DFT results

| Crystal | Symmetry | Method | Remark | Bulk modulus B0 [GPa] | experimental value |
|---|---|---|---|---|---|
| InGa2AlO6 | R-3 | DFT-PBEsol | - | 177 | - |
| Ag4Te3SeS2 | Cm | PET-OMat-S (machine-learned potential) | - | 41 | - |
| CaPt2GeSi | P4/nmm | DFT-PBEsol | - | 129 | - |
| InAlPSb | P222_1 | DFT-PBEsol | - | 60 | - |
| Ti2Nb2NiCu3 | Pmm2 | SevenNet-0 (machine-learned potential) | - | 174 | - |
| Co4Ni5Cu | Cm | EAM (force field) | - | 167 | - |
| TaMoO4 | I4_1md | DFT-PBEsol | - | 271 | - |
| LaPt2Ga | P6_3/mmc | PET-OMAD-S (machine-learned potential) | - | 103 | - |
| V2MoSe6 | C2/m | rVV10 | - | 45 | - |
| Mn8Co | I4/mmm | DFT (r2SCAN) | not the ground state; doubtful | 308 | - |
| CuBSe2 | Pna2_1 | DFT-PBEsol | - | 100 | - |
| Rb2Bi2O5 | P1 | DFT (r2SCAN) | doubtful: a reported test of magnetic order or of stability may not show what is said of it | 28 | - |
| NbV5CoRh | Pmm2 | PET-OMat-S (machine-learned potential) | - | 203 | - |
| Mn3Fe8Si5 | Pm-3m | MACE-MPA-0 (machine-learned potential) | - | 191 | - |
| Ba2SrMg3O6 | C2 | HSEsol | - | 93 | - |
| Mg2Sc2Co | I4/mmm | DFT-PBEsol | - | 55 | - |
| scheelite zirconium germanate | - | DFT (r2SCAN) | - | 228 | bulk modulus 238 GPa |
| Y4GaAu3 | Cm | PET-OMAD-S (machine-learned potential) | - | 78 | - |
| Ir2In5 | C2/c | DFT-PBEsol | - | 107 | - |
| ScPdCuSn | F-43m | DFT-PBEsol | - | 128 | - |
| AgSnSb | Pbca | PET-MAD-S 1.6 (machine-learned potential) | - | 64 | - |
| Ba3Ru4Ga4 | I-43m | SG4 | - | 76 | - |
| Hf6FeAs2 | P-62m | PET-OMat-S (machine-learned potential) | - | 132 | - |
| La2YSn | P4/mmm | DFT-PBEsol | - | 50 | - |
| Co2PdNi3 | C2/m | PET-OMat-S (machine-learned potential) | - | 163 | - |
| K2MgGeS4 | C2 | SevenNet-l3i5 (machine-learned potential) | - | 25 | - |
| MgZr3Pt2PdAl2 | Amm2 | MACE-MPA-0 (machine-learned potential) | - | 134 | - |
| Hf3Ir3Co3Al2In | Imm2 | DFT-PBEsol | - | 201 | - |
| CaMg4Sn3 | P4/mmm | PET-MAD-S 1.6 (machine-learned potential) | - | 42 | - |
| ZnCu | Fd-3m | SevenNet-0 (machine-learned potential) | - | 106 | ZnCu (Pm-3m): bulk modulus 116.2 GPa (from measured elastic constants) |
| Nb4W3Mo4 | C2/m | DFT-PBEsol | - | 256 | - |
| CaY2Te3 | P-3m1 | DFT-PBEsol | - | 56 | - |